Calculations on Ca3NF3 (P21/m) with DFT (PBEsol) yield an average electron effective mass of 0.53 m₀.
With r2SCAN meta-GGA, we obtain for Au4Ag3 (I4/mmm) a V/N of 17.4 Å3/atom.
Calculations on PbCdMgSiPAs3 (P1) with r2SCAN meta-GGA yield a hole effective mass (harmonic mean over directions) of 0.148 m₀, a highest zone-center phonon frequency of the computed cell of 435.6 cm⁻¹ and an enthalpy of mixing ΔH_mix from the P1 end members Mg2PbSiPAs3 and Cd2PbSiPAs3 of 0.865 meV/atom.
With r2SCAN meta-GGA, we obtain for Si7C (I-42m) (remark: without LO-TO splitting) a highest phonon wavenumber at q = 0 (without LO–TO splitting) of 692 cm⁻¹.
With HSE06 hybrid DFT, we obtain for HgCd2MgTe4 (Pm) (under 6 GPa pressure) (remark: without LO-TO splitting) a highest phonon wavenumber at q = 0 (without LO–TO splitting) of 299 cm⁻¹.
Calculations on Fe2Pt (Fm-3m) with DFT-LDA yield a magnetic moment of 2.05 Bohr magnetons per atom.
Calculations on GaTlSSe (C2/m) with DFT-LDA (remark: doubtful: the gap is so narrow that the bands may be inverted) yield an average electron effective mass of 0.21 m₀.
With r2SCAN meta-GGA, we obtain for Zn2ScSb (I4/mmm) an in-plane ρ0 × λ (⊥ c) of 11.58 10⁻¹⁶ Ω m² and an out-of-plane (c-axis) ρλ product of 9.347 10⁻¹⁶ Ω m².
Calculations on NbCo2Si2 (I4/mmm) ((100) biaxial strain, ε = +2.4%) with SCAN yield a density of states within about 0.2 eV of the Fermi energy of 0.458 states/eV per atom.
Calculations on MgZn4S5 (R3m) (on the lattice of MgCd4S5) with B1WC yield a calculated minimum direct band gap of 2.379 eV.
Calculations on InCr2B2 (Cmmm) (+4.5% [010] uniaxial strain, lateral dimensions fixed) with SevenNet-l3i5 (machine-learned potential) yield a strain-induced change in total energy of 11.26 meV/atom and a uniaxial stress (tension positive) of 6.610 GPa.
With HSE06 hybrid DFT, we obtain for AgCaSbO4 (I-4) a calculated energy gap of 2.90 eV.
With PET-OMat-S (machine-learned potential), we obtain for Na2Te5 (C2/m) a lowest Γ-point phonon frequency excluding acoustic modes (imaginary reported as negative) of -29.72 cm⁻¹.
Calculations on GaRhIrSc (F-43m) with PBEsol+DMFT yield a largest long-lived d-shell local moment in the paramagnetic state of 0.057 μB, a largest instantaneous d-shell moment m_inst of 1.188 μB and a quasiparticle mass renormalization of 1.043.
Calculations on Sr2Hf3O8 (C2/m) with r2SCAN meta-GGA (remark: without LO-TO splitting) yield a highest phonon wavenumber at q = 0 (without LO–TO splitting) of 662 cm⁻¹.
With r2SCAN meta-GGA, we obtain for NbAlMg2O6 (Fm-3m) (remark: without LO-TO splitting) a highest phonon wavenumber at q = 0 (without LO–TO splitting) of 967 cm⁻¹.
With HSE06 hybrid DFT, we obtain for Cu3Ag5 (P4/mmm) (+1.5% [110] uniaxial strain, lateral dimensions fixed) a density of states within about 0.2 eV of the Fermi energy of 0.226 states/eV per atom, a strain-induced change in total energy of 1.564 meV/atom and a uniaxial stress (tension positive) of 2.041 GPa.
With r2SCAN meta-GGA, we obtain for chalcopyrite MgGeAs2 a density ρ of 4.154 g/cc, a nearest-neighbor distance averaged over all atoms of 2.482 Å, a unit-cell edge length a of 5.962 Å, a c-axis lattice parameter of 11.10 Å and an average distance d_avg from As to the 4 nearest atoms of 2.527 Å.
Calculations on InAg2Au3 (P-6m2) with HSE06 hybrid DFT yield a V/N of 18.5 Å3/atom.
Calculations on Ni2Ge (Pmmn) with r2SCAN meta-GGA yield an enthalpy of formation of -0.22 eV per atom. Measurements on Ni2Ge (Pnma) find a formation enthalpy of -110.1 kJ/mol.
With DFT (PBEsol), we obtain for MgZn3O4 (P-4m2) a calculated energy gap of 1.15 eV. Experimentally, MgZn3O4 (alloy, P63mc) has a band gap of 3.83 eV (film, optical absorption).
With GFN1-xTB (tight binding), we obtain for Cu2BeCl4 (I-42m) a Hill shear modulus of 10.03 GPa, a Hill-averaged Young's modulus of 27.41 GPa, an elastic constant C11 of 40.85 GPa, an elastic constant C12 of 27.18 GPa and an elastic constant C13 of 31.76 GPa.
With r2SCAN meta-GGA, we obtain for AlCd2PN4 (Pmn2_1) a lowest Γ-point phonon frequency excluding acoustic modes (imaginary reported as negative) of 79.85 cm⁻¹.
With HSE06 hybrid DFT, we obtain for Ni2ReTi3 (P4/mmm) (-1.5% uniaxial deformation along [100]) a lowest Γ-point phonon frequency excluding acoustic modes (imaginary reported as negative) of 100.1 cm⁻¹.
With rMGGAC, we obtain for MoHf5 (Cmmm) a density of states within about 0.4 eV of the Fermi energy of 0.886 states/eV per atom.
Calculations on Al3PdTaTi (Amm2) with r2SCAN meta-GGA yield a density ρ of 7.369 g/cc, a nearest-neighbor distance averaged over all atoms of 2.749 Å, a unit-cell edge length a of 3.846 Å, a lattice parameter b of 3.927 Å, a c-axis lattice parameter of 12.42 Å and a mean distance between the palladium site and the 12 closest atoms of 2.803 Å.
With r2SCAN meta-GGA, we obtain for GaNb8 (Fmmm) a density of states within about 0.2 eV of the Fermi energy of 0.885 states/eV per atom.
With DFT-LDA, we obtain for ordered Cs0.75Li0.25Br (Pm-3m) a Hill shear modulus of 6.92 GPa, a Hill-averaged Young's modulus of 18.33 GPa, a highest zone-center phonon frequency of the computed cell of 109.9 cm⁻¹, a ν (Hill average) of 0.325, a longitudinal wave velocity of the polycrystalline aggregate of 2.664 km s⁻¹ and a transverse elastic wave velocity in the polycrystal of 1.357 km s⁻¹.
Calculations on Cu3Ta (Pm-3m) (in the unit cell of VCu3) with SevenNet-0 (machine-learned potential) yield a lowest Γ-point phonon frequency excluding acoustic modes (imaginary reported as negative) of 150.3 cm⁻¹.
Calculations on Mn2SrCl6 (P-31m) with HSE06 hybrid DFT yield a hole effective mass (harmonic mean over directions) of 1.852 m₀, a Hill shear modulus of 13.69 GPa, a Hill-averaged Young's modulus of 36.28 GPa, an elastic constant C11 of 57.69 GPa, an elastic constant C12 of 29.14 GPa and an elastic constant C13 of 25.41 GPa.
With DFT (PBEsol), we obtain for Sr2SnO4 (Cmce) a lowest Γ-point phonon frequency excluding acoustic modes (imaginary reported as negative) of -29.26 cm⁻¹.
Calculations on In3AsO4 (P63) with DFT (PBEsol) (remark: doubtful) yield a total (electronic + ionic) dielectric constant of 18.9.